When orthorhombic SiH$_{3}$I (space group Pmn2$_{1}$, #31) (lattice fixed to that of SiH$_{3}$Br) is calculated with HSE12s, the calculated smallest direct gap is 4.694 eV.
When hexagonal RbBrF$_{2}$ (space group P6$_{3}$/mmc, #194) (biaxially strained by +2% in the (0001) plane) is calculated with AM05, the calculated smallest direct gap is 2.708 eV.
When tetragonal Na$_{2}$RbSbO$_{4}$ (space group I$\bar{4}$2m, #121) is calculated with HSE06, the calculated smallest direct gap is 4.498 eV.
We ran LDA on wurtzite CdS (space group P6$_{3}$mc, #186) (biaxially strained by +1.5% in the (0001) plane) and found that its calculated smallest direct gap is 1.013 eV. As measured, unstrained CdS (P63mc) has a band gap of 2.5 eV.
When hexagonal Mg$_{3}$BN$_{3}$ (+1.5% uniaxial deformation along [1$\bar{1}$00]) is calculated with BLYP, the calculated smallest direct gap is 1.436 eV.
When cubic OsTaLiGe (space group F$\bar{4}$3m, #216) is calculated with PBEsol, the calculated smallest direct gap is 1.636 eV.
We ran HSE06 on trigonal Hg$_{3}$Cd$_{3}$S$_{4}$Se$_{2}$ (space group P3m1, #156) and found that its calculated smallest direct gap is 0.566 eV.
We ran HSE06+D3(BJ) on trigonal Ga$_{4}$TeS$_{3}$ (space group P3m1, #156) (biaxially strained by -0.75% in the (0001) plane) and found that its calculated smallest direct gap is 1.009 eV, its mean in-plane stress, positive in tension is -1.827 GPa and its energy relative to the unstrained cell is 1.087 meV/atom.
When trigonal Mg$_{2}$SeTe (space group P3m1, #156) (at 3 GPa) is calculated with SCAN, the calculated smallest direct gap is 2.507 eV.
We ran HSE06+D3(BJ) on rhombohedral TiZr$_{3}$S$_{8}$ (space group R$\bar{3}$m, #166) (at 8 GPa) and found that its calculated smallest direct gap is 0.323 eV.
We ran GW (G0W0 from r2SCAN) on cubic ZnS (biaxially strained by +1.6% in the (110) plane) and found that its calculated smallest direct gap is 3.398 eV. When unstrained ZnS (F-43m) is measured, the band gap is 3.7 eV (295 K, optical transmission).
When orthorhombic CdAuCsTe$_{2}$ (space group Cmme, #67) is calculated with LDA, the calculated smallest direct gap is 1.763 eV.
We ran DSH on LuInOSe2 (space group P4/nmm) and found that its calculated smallest direct gap is 1.639 eV.
When tetragonal MgC$_{2}$ (space group P4$_{2}$/mnm, #136) is calculated with HSE06, the calculated smallest direct gap is 3.937 eV.
We ran M06 on tetragonal MgSe (space group P4$_{2}$/mnm, #136) (biaxially strained by -0.8% in the (100) plane) and found that its calculated smallest direct gap is 4.428 eV. When unstrained MgSe (zinc blende, F-43m) is measured, the band gap is 4.05 eV (300 K).
We ran Hartree-Fock on monoclinic In$_{5}$P$_{4}$Sb (space group Cm, #8) (+3% strain along [100], no Poisson relaxation) and found that its calculated smallest direct gap is 5.536 eV.
When tetragonal HfO$_{2}$ (space group P4$_{2}$/nmc, #137) (+1% uniaxial deformation along [110]) is calculated with HSE06, the calculated smallest direct gap is 6.344 eV. Experimentally, unstrained HfO2 (phase not stated) has a smallest direct gap of 5.9 eV.
We ran LDA on rhombohedral Cd$_{2}$YPO$_{6}$ (space group R$\bar{3}$, #148) and found that its calculated smallest direct gap is 2.145 eV.
When rhombohedral GaS (space group R$\bar{3}$m, #166) (+1.5% shear deformation between [11$\bar{2}$0] and [0001]) is calculated with DD-RSH-CAM, the calculated smallest direct gap is 3.101 eV. In experiments on GaS (3-layer polytype, R-3m), the band gap is 2.55 eV (film, room-temperature photoluminescence).
When Cs2CaZn2Se3S (space group Cm) is calculated with HSE06, the calculated smallest direct gap is 2.950 eV.
We ran HISS+SOC on KSnH (space group P21/m) and found that its calculated smallest direct gap is 0.987 eV and its hole mass (harmonic mean over directions) is 0.409 m_e.
When tetradymite (Bi$_{2}$Te$_{2}$S) (+2.25% shear deformation between [1$\bar{1}$00] and [0001]) is calculated with HSE06, the calculated smallest direct gap is 0.738 eV. In experiments on unstrained Bi2Te2S (R-3m), the band gap is 0.22 eV (polycrystal, from the Seebeck coefficient against temperature).
We ran HSE06 on trigonal Sn$_{2}$Pb$_{3}$MgTe$_{6}$ (space group P3m1, #156) and found that its calculated smallest direct gap is 0.755 eV and its hole mass (harmonic mean over directions) is 0.108 m_e.
We ran TPSSh on ZrSiO4 (space group I41/amd) (+2% biaxial strain in the (110) plane) and found that its calculated smallest direct gap is 6.005 eV.